Formula & Space group & System & observed & Theory & Remark & Result \\
\hline
Ba2HfSe4 & P21/m & Lu substituting for Hf, 1 in 4 & - & PBEsol & - & calculated largest energy gap near the Fermi level 1.483 eV; calculated gap between the highest occupied and lowest unoccupied levels 0.000 eV \\
ordered Cd0.8Zn0.2Se0.2Te0.8 & Cm, #8 & - & - & M06-2X & - & calculated largest energy gap near the Fermi level 3.780 eV; calculated gap between the highest occupied and lowest unoccupied levels 3.780 eV \\
cesium tetrabromogallate & Pnma, #62 & neutral Va_Cs, 24-atom supercell & - & HSE06 & - & calculated largest energy gap near the Fermi level 3.950 eV; calculated gap between the highest occupied and lowest unoccupied levels 0.000 eV \\
cesium tetrafluoroaurate(III) & C2/m, #12 & Pt_Au (site 2 of 2), substituted fraction x = 1/4 & - & WC & doubtful: the result may have an error that comes from the set-up or the analysis & calculated largest energy gap near the Fermi level 1.510 eV \\
Fr4O5Te & I4, #79 & - & - & DD-RSH-CAM & - & calculated largest energy gap near the Fermi level 4.872 eV; calculated gap between the highest occupied and lowest unoccupied levels 4.872 eV \\
Rb2Li2ThO4 & C2/m & - & - & HSE06 & - & calculated largest energy gap near the Fermi level 5.118 eV; calculated gap between the highest occupied and lowest unoccupied levels 5.118 eV \\
gallium(III) fluoride & R-3c, #167 & neutral Va_F, 32-atom supercell & undoped GaF3 (R-3c): band gap 9.8 eV & HSE06 & - & calculated largest energy gap near the Fermi level 5.214 eV; calculated gap between the highest occupied and lowest unoccupied levels 1.175 eV; total magnetization of the cell 1 Bohr magnetons; maximum site-projected spin moment 0.056 Bohr magnetons \\
stannite CZGeS & I-42m, #121 & Mo_Zn, substituted fraction x = 1/5 & undoped Cu2ZnGeS4 (stannite, I-42m): band gap 2.25 eV (300 K, direct) & PBEsol+U & - & calculated largest energy gap near the Fermi level 0.300 eV; calculated gap between the highest occupied and lowest unoccupied levels 0.000 eV \\
MnCrF5 & C2/c & Ga substituting for Mn, 1 in 4 & - & r2SCAN+rVV10 & - & calculated largest energy gap near the Fermi level 1.279 eV; calculated gap between the highest occupied and lowest unoccupied levels 0.045 eV \\
ordered Mg2Si0.25Ge0.75 & Pm-3m, #221 & neutral Va_Mg, 24-atom supercell & - & HSE06 & - & calculated largest energy gap near the Fermi level 0.489 eV; calculated gap between the highest occupied and lowest unoccupied levels 0.000 eV \\
manganese(II) fluorosulfate & P-3, #147 & - & - & PBEsol+SOC & - & calculated largest energy gap near the Fermi level 2.759 eV; calculated gap between the highest occupied and lowest unoccupied levels 2.759 eV \\
BaCs2Sn2Te4 & C2/m, #12 & neutral Va_Sn, 27-atom supercell & - & HSE06 & - & calculated largest energy gap near the Fermi level 1.238 eV; calculated gap between the highest occupied and lowest unoccupied levels 0.000 eV; total magnetization of the cell 0.000 Bohr magnetons; maximum site-projected spin moment 0.004 Bohr magnetons \\
Hf2NbO8Sc & C2, #5 & - & - & HSE06 & - & calculated largest energy gap near the Fermi level 4.877 eV; calculated gap between the highest occupied and lowest unoccupied levels 4.877 eV \\
Mg3Pb4S3Se4 & R3m, #160 & - & - & HSE06 & - & calculated largest energy gap near the Fermi level 0.788 eV; calculated gap between the highest occupied and lowest unoccupied levels 0.788 eV \\
Cr3GaMn2S8 & R-3m, #166 & - & - & HSE06 & - & calculated largest energy gap near the Fermi level 1.273 eV; calculated gap between the highest occupied and lowest unoccupied levels 1.273 eV; maximum site-projected spin moment 4.284 Bohr magnetons \\
chalcopyrite magnesium silicon diphosphide & - & - & band gap 2.34 eV (chalcopyrite, UV-vis-NIR transmittance) & SCAN+rVV10 & - & calculated largest energy gap near the Fermi level 1.596 eV; calculated gap between the highest occupied and lowest unoccupied levels 1.596 eV \\
ordered ZnSe0.4Te0.6 & Imm2, #44 & - & - & evGW0@r2SCAN & - & calculated largest energy gap near the Fermi level 2.115 eV; calculated gap between the highest occupied and lowest unoccupied levels 2.115 eV \\
copper aluminium ditelluride & I-42d, #122 & Fe_Cu, substituted fraction x = 1/8 & undoped CuAlTe2 (chalcopyrite, I-42d): band gap 2.06 eV (300 K) & GW (G0W0 from r2SCAN) & doubtful & calculated largest energy gap near the Fermi level 0.919 eV \\
Cl6Cu2Sn & R3, #146 & Cd_Cu (site 2 of 2), substituted fraction x = 1/8 & - & DD-r2SCANH & - & calculated largest energy gap near the Fermi level 1.814 eV; total magnetization of the cell 1 Bohr magnetons; maximum site-projected spin moment 0.302 Bohr magnetons \\
6H-zinc monosulfide & P6_3mc, #186 & - & band gap 3.84 eV (6H) & HSE06 & - & calculated largest energy gap near the Fermi level 3.326 eV; calculated gap between the highest occupied and lowest unoccupied levels 3.326 eV \\
Al5As2Ga2P5 & Cm, #8 & - & - & HSE06 & - & calculated largest energy gap near the Fermi level 2.081 eV; calculated gap between the highest occupied and lowest unoccupied levels 2.081 eV \\
ordered SnS1.5Se0.5 & P3m1, #156 & Te_S (site 4 of 6), substituted fraction x = 1/18 & - & r2SCAN+D3(BJ) & - & calculated largest energy gap near the Fermi level 0.997 eV; calculated gap between the highest occupied and lowest unoccupied levels 0.997 eV \\
AuBr6K & P-1, #2 & - & - & LDA & - & calculated largest energy gap near the Fermi level 0.928 eV; calculated gap between the highest occupied and lowest unoccupied levels 0.928 eV \\
ordered Ga0.5Al0.5As0.25Sb0.75 & P1, #1 & neutral Ga_Al (next to 1 As and 3 Sb), 32-atom supercell & - & PBEsol & - & calculated largest energy gap near the Fermi level 0.313 eV; calculated gap between the highest occupied and lowest unoccupied levels 0.313 eV \\
bridgmanite (magnesium metasilicate) & - & - & MgSiO3 (enstatite, Pbca): band gap 8.8 eV (300 K, normal-incidence specular reflectance) & mBEEF & - & calculated largest energy gap near the Fermi level 6.934 eV; calculated gap between the highest occupied and lowest unoccupied levels 6.934 eV \\
ordered Ga0.6Al0.4As0.8Sb0.2 & Cm, #8 & neutral Va_Ga (site 3 of 3), 30-atom supercell & - & PBEsol & - & calculated largest energy gap near the Fermi level 0.245 eV; calculated gap between the highest occupied and lowest unoccupied levels 0.000 eV \\
Mg2AgInS4 & I-42m & Bi substituting for S, 5% Bi & - & HSE06 & - & calculated largest energy gap near the Fermi level 1.183 eV; calculated gap between the highest occupied and lowest unoccupied levels 1.183 eV; total magnetization of the cell 1 Bohr magnetons; maximum site-projected spin moment 0.337 Bohr magnetons \\
ordered In0.25Ga0.75Te0.25Se0.75 & P3m1, #156 & - & - & HSE06+D3(BJ) & - & calculated largest energy gap near the Fermi level 1.216 eV; calculated gap between the highest occupied and lowest unoccupied levels 1.216 eV \\
Pd4Sb4Zr3 & I-42m, #121 & neutral Va_Sb (site 1 of 2), 33-atom supercell & - & r2SCAN & doubtful: the moment doesn't fit the electron count, so bands are partly filled on this k-mesh & calculated largest energy gap near the Fermi level 0.340 eV; calculated gap between the highest occupied and lowest unoccupied levels 0.000 eV \\
alpha-PbO2-type tin(IV) oxide & - & Cu_Sn, substituted fraction x = 1/16 & SnO2 (Pbcn): band gap 3.74 eV (film, optical transmission) & HISS & - & calculated largest energy gap near the Fermi level 1.586 eV; calculated gap between the highest occupied and lowest unoccupied levels 1.586 eV; total magnetization of the cell 1 Bohr magnetons; maximum site-projected spin moment 0.571 Bohr magnetons \\
orthorhombic AgCNS & - & - & AgCNS (C2/c): band gap 3.4 eV (powder, nanostructure, diffuse reflectance) & EV93 & - & calculated largest energy gap near the Fermi level 2.842 eV; calculated gap between the highest occupied and lowest unoccupied levels 2.842 eV \\
Hf2SnGeO8 & C2/m & - & - & LAK & - & calculated largest energy gap near the Fermi level 2.949 eV; calculated gap between the highest occupied and lowest unoccupied levels 2.949 eV \\